* CrNbSe₄, isolated sheet: HSE06 calculated band gap 0.00 eV
* orthorhombic TiZr₂O₆ (No. 71): SevenNet-0 (machine-learned potential) volume 10.7 Å³ per atom
* orthorhombic HfZrSi₂O₈ (No. 38), at 1.5 GPa: GLLB-SC calculated band gap 5.64 eV
* CuGaS2 (R-3m), +1.5% biaxial strain in the (0001) plane: r2SCAN strain normal to the (0001) plane -1.140 %
* hcp Zr, +1% biaxial strain in the (10-10) plane: MACE-MPA-0 (machine-learned potential) volume 23.7 Å³ per atom [measured: unstrained Zr (P63/mmc): volume 23.28 Å³/atom (diffraction)]
* cubic Li₂InPb (No. 225): PET-OMat-S (machine-learned potential) volume 21.0 Å³ per atom
* orthorhombic SbTaO₄ (No. 65): PBEsol mean electron effective mass 0.45 electron masses
* TaInPI, sheet: PBE lattice constant a 3.528 Å, mean distance to the nearest neighbour 2.627 Å, height between the outermost atoms 6.106 Å
* monoclinic HfSi₇C₈ (No. 6): PBEsol formation energy -0.16 eV per atom
* B2NP (P-6m2): GFN1-xTB (tight binding) (remark: doubtful) hole mass (harmonic mean over directions) 0.207 m_e
* trigonal BaGeCO (No. 156): LAK calculated smallest direct gap 1.391 eV
* rhombohedral SbI₃, -0.5% biaxial strain in the (0001) plane: PBE+D3(BJ) energy relative to the unstrained cell 0.205 meV/atom, mean in-plane stress, positive in tension -0.161 GPa
* orthorhombic TiTaMoAl₉ (No. 42): RPBE density of states within about 0.4 eV of the Fermi level 0.263 states/eV per atom
* rhombohedral Hf₄WC₅ (No. 166): PBEsol lattice constant a 3.213 Å, lattice constant c 39.42 Å, density 13.54 g/cm³, mean distance to the nearest neighbour 2.260 Å, shortest distance from Hf to its first shell of neighbours 2.279 Å, longest distance from Hf to its first shell of neighbours 2.300 Å
* alpha-cristobalite SiO₂: rigid-ion Morse (force field) energy relative to the C2 structure -148.2 meV/atom
* cubic Pt₂BeSi (No. 225): optB88-vdW volume 13.3 Å³ per atom